Q: What does SevenNet-0 (machine-learned potential) give for F6 Ga1 Lu1 (#148) (remark: without LO-TO splitting)?
A: The highest phonon wavenumber at q = 0 (without LO–TO splitting) is 615 cm⁻¹.

Q: What does r²SCAN give for TaWS3Te (P3m1) (remark: doubtful: it includes the strain energy of another functional's geometry)?
A: The formation enthalpy is -0.81 eV/atom.

Q: What does r2SCAN+rVV10 give for C1 Ge2 Si3 (#119) (ε_[110] = -3.6%, uniaxial)?
A: The atomic volume is 16.7 Å³ per atom.

Task: estimate the PBEsol result for Bi2 K1 Rb1 Sr2 (#99).
Answer: frequency of the highest optical mode at Γ in the computed cell 144.2 cm⁻¹ and RbSrBi–KSrBi mixing energy (P4/nmm endmembers as reference) 0.935 meV atom⁻¹

Q: What does r2SCANh give for Be4Se3O (P-43m)?
A: The computed energy gap is 2.64 eV.

Q: What does HSE06 give for Ba4Se2STe (Pmmm)?
A: The average distance from S to its 6 nearest neighbors is 3.257 Å.

Q: What does PBEsol give for Al1 N1 Nb2 (#194)?
A: The bulk modulus B0 is 207 GPa.

Q: What does BEEF-vdW give for γ-TiAl (#123)?
A: The formation enthalpy is -0.42 eV/atom.
When it is measured, the formation enthalpy is -72.7 kJ/mol.

Task: estimate the BEEF-vdW result for CdHgSTe (Pm).
Answer: atomic volume 32.3 Å³ per atom

Q: What does WC give for Au1 Cs3 K2 Sb2 (#166) (-1.2% (0001) biaxial strain)?
A: The computed energy gap is 1.02 eV.

Task: estimate the r²SCAN result for As2 Mo1 (#12) (+0.8% (001) biaxial strain).
Answer: atomic volume 17.1 Å³ per atom
In experiments on unstrained As2 Mo1 (C2), the volume is 16.77 Å³/atom (diffraction).

Q: What does evGW0@r2SCAN give for S3 Se3 Sn2 Zr1 (#156) (ε_[11-20] = -0.75%, uniaxial)?
A: The computed energy gap is 1.41 eV.

Task: estimate the r²SCAN result for Cs2MgPbSe4 (I-42m) (on the lattice of Cs2MgPbTe4) (remark: without LO-TO splitting).
Answer: highest phonon wavenumber at q = 0 (without LO–TO splitting) 231 cm⁻¹

Q: What does r²SCAN give for Mo6Sn2O (P-3m1)?
A: The formation enthalpy is -0.01 eV/atom.

Task: estimate the DD-RSH-CAM result for Br2 Cs3 F1 H1 Rb1 (#6).
Answer: computed energy gap 6.29 eV

Task: estimate the HSE06 result for Cd2Hg2ZnS5 (I-4m2) (-1.5% biaxial strain in the (001) plane).
Answer: out-of-plane strain ε⊥ for the (001) orientation 2.020 %

Task: estimate the LDA result for Au1 Ge2 K1 (#123).
Answer: formation enthalpy 0.46 eV/atom

Task: estimate the PBEsol+DMFT result for Co1 Pd7 (#139).
Answer: largest lasting magnetic moment of any d shell in the paramagnetic regime 1.935 Bohr magnetons and highest instantaneous on-site magnetic moment of the d electrons 2.023 Bohr magnetons

Task: estimate the GLLB-SC result for Al1 B1 N2 (#26) (-3.6% (100) biaxial strain).
Answer: computed minimum direct band gap 6.820 eV

Task: estimate the vdW-DF2 result for Zr2InN (R3m).
Answer: atomic volume 18.9 Å³ per atom

Task: estimate the PBEsol result for MoVS4 (P-6m2).
Answer: computed energy gap 0.00 eV

Q: What does r2SCAN+rVV10 give for Ba2V3O9 (P21) (+1% biaxial strain in the (001) plane, other dimensions held)?
A: The largest local magnetic moment (spin contribution) is 0.768 Bohr magnetons, the strain energy is 1.336 meV atom⁻¹ and the mean in-plane normal stress in the tension-positive convention is 1.427 GPa.

Task: estimate the r2SCAN+rVV10 result for S1 Se1 Sn1 (#11) (remark: without LO-TO splitting).
Answer: highest phonon wavenumber at q = 0 (without LO–TO splitting) 313 cm⁻¹

Task: estimate the r²SCAN result for GeSbAs2 (Cm) (remark: without LO-TO splitting).
Answer: highest phonon wavenumber at q = 0 (without LO–TO splitting) 220 cm⁻¹